At the PBEsol level, Nb2Ti3N5 (Immm) shows a V/N of 9.8 Å³ per atom.
At the PBE level, InAlGe (P63/mmc) (at 6 GPa) shows a V/N of 19.6 Å³ per atom.
At the SevenNet-0 (machine-learned potential) level, RhBi2 (P21/c) shows a V/N of 25.5 Å³ per atom. As measured, it has a volume of 24.14 Å³/atom (diffraction).
According to PET-OMAD-S (machine-learned potential), Ta2Nb2V3N7 (C2/m) (+1.2% biaxial strain in the (001) plane) has a V/N of 9.8 Å³ per atom.
According to PET-OMAD-S (machine-learned potential), Zn2SSe (Ima2) has a V/N of 20.7 Å³ per atom.
At the PBEsol level, LuAgS2 (I41/amd) (+0.8% biaxial strain in the (100) plane) shows a V/N of 20.4 Å³ per atom.
At the LDA level, MoSSe (P-6m2) (+0.75% biaxial strain in the (0001) plane) shows a V/N of 18.4 Å³ per atom.
According to MACE-MPA-0 (machine-learned potential), Sr2LaRuO6 (R-3) (-3% biaxial strain in the (11-20) plane) has a V/N of 14.6 Å³ per atom.
According to SevenNet-0 (machine-learned potential), ordered CdSe0.5Te0.5 (P3m1) has a V/N of 33.1 Å³ per atom.
At the PBE level, MgCr6Al2GaAs3 (P-6m2) (+1% biaxial strain in the (0001) plane) shows a V/N of 14.4 Å³ per atom.
According to PBE, NbWTi2O8 (P2/m) (+2% biaxial strain in the (010) plane) has a V/N of 11.5 Å³ per atom.
According to PBEsol, TaRu (P4/mmm) has a V/N of 15.5 Å³ per atom. In the lab, it shows a volume of 15.96 Å³/atom (diffraction).
According to MACE-MPA-0 (machine-learned potential), GeIn2S2Te2 (I-4m2) has a V/N of 26.6 Å³ per atom.
At the PBEsol level, YRuBi (F-43m) shows a V/N of 23.7 Å³ per atom.
According to PET-OMat-S (machine-learned potential), AgTlSe2 (I-42d) has a V/N of 30.3 Å³ per atom. Experimentally, AgTlSe2 (P-31m) has a volume of 28.01 Å³/atom (diffraction).
According to SevenNet-l3i5+D3(BJ) (machine-learned potential), In2AlN3 (Imm2) has a V/N of 13.8 Å³ per atom.
At the MACE-MPA-0 (machine-learned potential) level, Sr2ZrRuO6 (I4/m) shows a V/N of 13.5 Å³ per atom.
At the r2SCAN level, Zr2WMoN4 (Cm) (-0.5% biaxial strain in the (001) plane) shows a V/N of 11.1 Å³ per atom.
According to MACE-MPA-0 (machine-learned potential), BaHfAl4 (F-43m) (+2% biaxial strain in the (111) plane) has a V/N of 21.3 Å³ per atom.
At the PBEsol level, TiMoCo4 (R-3m) shows a V/N of 11.7 Å³ per atom.
At the PBEsol level, face-centered cubic copper shows a V/N of 11.5 Å³ per atom. When it is measured, the volume is 11.83 Å³/atom (diffraction).
At the EAM (force field) level, fluorite-type Al2Au shows a V/N of 19.9 Å³ per atom. Experimentally, it has a volume of 18.00 Å³/atom (diffraction).
According to MACE-MPA-0 (machine-learned potential), GeSiO4 (P21) (+0.8% biaxial strain in the (001) plane) has a V/N of 16.1 Å³ per atom.
According to rev-vdW-DF2, CdSnO2 (P4mm) (at 1 GPa) has a V/N of 16.8 Å³ per atom.